| crystal | space group | case | method | remark | result | experiment |
|---|---|---|---|---|---|---|
| polar orthorhombic (Pca2_1) Hf₀.₅Zr₀.₅O₂, La on 6.25% of cation sites, Ge on 3.12% of cation sites, compensating O vacancies on 1.56% of O sites | - | zero stress, one Zr₁₅Hf₁₄La₂GeO₆₃ special quasirandom structure (SQS) | r2SCAN+rVV10 | not checked against measurements | a-axis lattice parameter 5.285 Å; b 5.087 Å; cell length c 5.114 Å | - |
| Heusler Ni₂NbAl | - | - | RPBE | the lattice has imaginary phonons at 295 K in one or more functionals | a-axis length 6.0362 Å | a = 5.97 Å |
| tellurium-doped ZrO₂ in the polar Pca2_1 phase, Te on 3.12% of cation sites | - | zero stress, one Zr₃₁TeO₆₄ special quasirandom structure (SQS) | r2SCAN+rVV10 | not checked against measurements | a-axis lattice parameter 5.283 Å; b 5.068 Å; cell length c 5.088 Å | - |
| gadolinium-doped wurtzite GaN (25% of cation sites) | - | zero stress, one Ga₃₆Gd₁₂N₄₈ special quasirandom structure (SQS) | DFT (PBEsol) | not checked against measurements | a-axis lattice parameter 3.349 Å; cell length c 5.304 Å | - |
| wurtzite GaN with Ti on 12.5% of the cation sites and compensating vacancies on 4.17% of the cation sites | - | stress-free, one quasi-random Ga40Ti6N48 cell | hybrid DFT (HSE06) | not checked against measurements | a-axis lattice parameter 3.203 Å; cell length c 5.172 Å | - |
| O-doped rock-salt (Fm3̄m) Al₀.₆₇Sc₀.₃₃N with 6.25% O on the anion sublattice and 2.08% charge-compensating vacancies on the cation sublattice | - | zero stress, one Al₃₁Sc₁₆N₄₅O₃ special quasirandom structure (SQS) | DFT (r2SCAN) | not checked against measurements | a-axis lattice parameter 4.217 Å | - |
| polar orthorhombic (Pca2_1) Hf₀.₅Zr₀.₅O₂, La on 6.25% of cation sites, Sc on 6.25% of cation sites, compensating O vacancies on 3.12% of O sites | - | zero stress, one Hf₁₄Zr₁₄La₂Sc₂O₆₂ special quasirandom structure (SQS) | DFT (r2SCAN) | not checked against measurements; the polar phase is strongly distorted | a-axis lattice parameter 5.256 Å; b 5.091 Å; cell length c 5.140 Å | - |
| polar orthorhombic (Pca21) HfO2 | - | (111) film at 0% biaxial strain | DFT (PBEsol) | not checked against measurements | a-axis lattice parameter 5.229 Å; b 5.018 Å; cell length c 5.041 Å | - |
| hexagonal LuIr₃B₂ | P6/mmm, No. 191 | - | DFT (r2SCAN) | - | a-axis length 5.415 Å; cell length c 3.111 Å | - |
| calcium and silicon co-doped GaN, hexagonal BN-like polymorph with planarity enforced, 12.5% and 12.5% of cation sites respectively | - | zero stress, one Ga₃₆Ca₆Si₆N₄₈ special quasirandom structure (SQS) | DFT (PBEsol) | not checked against measurements | a-axis lattice parameter 3.388 Å; cell length c 4.583 Å | - |
| γ-ZrH | - | - | DFT (PBEsol) | - | a-axis length 3.191 Å; cell length c 4.990 Å | a = 3.243, c = 4.948 Å (diffraction) |
| Al₀.₇₅Sc₀.₂₅N:Y (12.5 cat%), layered hexagonal structure with the layers fixed flat | - | zero stress, one Al₃₀Sc₁₂Y₆N₄₈ special quasirandom structure (SQS) | DFT (PBEsol) | not checked against measurements | a-axis lattice parameter 3.489 Å; cell length c 4.360 Å | - |
| AlN:La (8.33 cat%), layered hexagonal structure with the layers fixed flat | - | on a wurtzite-phase (0001) template at -3% epitaxial strain, single quasirandom Al₄₄La₄N₄₈ supercell | DFT (r2SCAN) | not checked against measurements | a-axis lattice parameter 3.088 Å; cell length c 5.546 Å | - |
| layered hexagonal (held flat) AlN with Sc on 25% of the cation sites | - | clamped to the wurtzite phase's (0001) plane at 0% biaxial strain, one quasi-random Al36Sc12N48 cell | r2SCAN+rVV10 | not checked against measurements | a-axis lattice parameter 3.220 Å; cell length c 4.463 Å | - |
| layered hexagonal (held flat) AlN with In on 33.3% of the cation sites | - | clamped to the wurtzite phase's (0001) plane at -1% biaxial strain, one quasi-random Al32In16N48 cell | DFT-LDA | not checked against measurements | a-axis lattice parameter 3.187 Å; cell length c 4.998 Å | - |
| layered hexagonal (held flat) AlN with Lu on 8.33% of the cation sites | - | clamped to the wurtzite phase's (0001) plane at -2% biaxial strain, one quasi-random Al44Lu4N48 cell | DFT-LDA | not checked against measurements | a-axis lattice parameter 3.077 Å; cell length c 4.529 Å | - |